MgCoAlB6 [No. 51] / DFT-r2SCAN / mean atomic volume: 8.4 Å3/atom
GeTe2O8 [No. 12] / vdW-DF3-opt2 / mean atomic volume: 12.8 Å3/atom
RhPdP [No. 216], (100) facet / DFT-PBEsol / E_vac − EF: 5.06 eV
SrPbHf2O6 [No. 31] / DFT-r2SCAN / computed band gap Eg: 3.90 eV
zircon-type ScPO4 [I41/amd], temperature: 300 / DFT-r2SCAN / lattice thermal conductivity along the most conductive direction at 300 K (BTE, r2SCAN): 22.27 W/(m K) / isotope-pure κph at T = 300 K, averaged over directions (BTE, r2SCAN): 17.06 W/(m K) / r2SCAN BTE 4ph share of heat-carrying phonon scattering at T = 300 K: 6.3 % / r2SCAN BTE mean free path Λ50 at 50% thermal conductivity accumulation at 300 K: 29.2 nm / r2SCAN-BTE κl ∥ a at 300 K: 14.41 W/(m K) / κph(300 K) parallel to b from the Peierls–Boltzmann equation at the r²SCAN level: 14.41 W/(m K)
CaTb3Sc4Te8 [R-3m], (01-12) surface / DFT-r2SCAN / surface energy γ: 0.43 J/m²
Li5Ag4Sb3 [No. 156] / DFT-r2SCAN / mean atomic volume: 18.5 Å3/atom
Ti2AlC [No. 166] / DFT-r2SCAN / E_f: -0.71 eV per atom
BaSr3Si2O8 [No. 2] / DFT-r2SCAN / mass density: 4.82 g/cc / E_coh: 6.11 eV per atom
CsTl3Sn4S6 [No. 2] / DD-r²SCANH with spin-orbit coupling / bandgap difference (lowest direct − fundamental, DD-r2SCANH): 0.01 eV
Tl2Ag2HgZn3As4Se12 [No. 1], (010) facet / DFT-r2SCAN / surface energy γ: 0.22 J/m²
paratellurite (TeO2) / DFT-HSE06 / computed min. direct gap: 4.22 eV [experimental value: smallest direct gap = 3.79 eV (alpha-TeO2 (paratellurite), powder, diffuse reflectance spectroscopy)]